## bct Sn [I4/mmm]
DFT-PBEsol results
crystal density: 7.553 g cm⁻³
mean distance to the closest neighbouring atom: 3.242 angstrom
cell parameter a: 3.850 angstrom
lattice parameter c: 3.521 angstrom
mean distance between the tin site and the 6 closest atoms: 3.242 angstrom
experimental value: a = 3.182, c = 5.831 Å (diffraction); Sn (β, tetragonal, I41/amd): density = 7.265 g/cm³ (293 K)